A neutral Hf vacancy in HfZrSe3Te (P3m1) (24-atom cell) was studied in DFT-LDA, where its D(E) averaged from about 0.4 eV below to about 0.4 eV above E_F equals 0.280 states/eV per atom.
Within DFT (PBE), the orthorhombic IrWO5 (0 1 0) surface (Amm2, #38) (9.8 Å slab) is found to have a D(E) averaged from about 0.2 eV below to about 0.2 eV above E_F of 0.269 states/eV per atom.
Within PBE+D3(BJ), monoclinic Hf3Se5Te (Cm, #8) is found to have an enthalpy of formation of -1.2 eV per atom.
Within DFT (r2SCAN), rhombohedral Sc3Al2GaN6 (R3, #146) is found to have a lattice constant a of 5.780 Å and a c-axis length of 15.58 Å.
Measurements on bulk Ti2O3 (corundum, R-3c) find a band gap of 0.2 eV (optical conductivity). The (10-11) surface of tistarite (Ti2O3) (6.3 Å slab) was studied in DFT (PBEsol), where its calculated band gap E_g equals 0.0 eV.
A freestanding sheet of Hf3S2Se2Te2 was studied in DFT (PBE), where its D(E) averaged from about 0.4 eV below to about 0.4 eV above E_F equals 0.141 states/eV per atom.
Within SevenNet-0 (machine-learned potential), a freestanding sheet of 2H-TaS2 (1L) (remark: doubtful: it includes the strain energy of another functional's geometry) is found to have an enthalpy of formation of -1.1 eV per atom.
the rhombohedral Ga4AlP2As3 (11-20) surface (R3m, #160) (5.9 Å slab) was studied in optB88-vdW, where its ionization energy equals 5.4 eV.